Computed values

With SevenNet-0 (machine-learned potential), we obtain for ScTaSe2Te2 [P3m1] (remark: doubtful: it includes the strain energy of another functional's geometry) an enthalpy of formation of -0.87 eV per atom.
In the lab, FePt (P4/mmm) shows a formation enthalpy of -46 kJ/mol (high-temperature direct synthesis calorimetry). Calculations on FePt [No. 221] with GGA-PBEsol (remark: not the ground state) yield an enthalpy of formation of -0.01 eV per atom.
Calculations on CuAlTe2 [No. 166] with GGA-PBEsol yield an enthalpy of formation of -0.15 eV per atom.
With r²SCAN, we obtain for Hf6AlSiC4 [P-6m2] (remark: doubtful: it includes the strain energy of another functional's geometry) an enthalpy of formation of -0.99 eV per atom.
Calculations on CdZnSeTe [No. 160] with GGA-PBE (remark: doubtful: it includes the strain energy of another functional's geometry) yield an enthalpy of formation of -0.54 eV per atom.
Calculations on PtCu4 [No. 166] with PET-OMat-S (machine-learned potential) yield an enthalpy of formation of -0.05 eV per atom.
Calculations on Cs2PdI6 [No. 139] with r²SCAN yield an enthalpy of formation of -1.09 eV per atom.
Calculations on Ge4SSe3 [No. 74] with SevenNet-l3i5 (machine-learned potential) yield an enthalpy of formation of -0.21 eV per atom.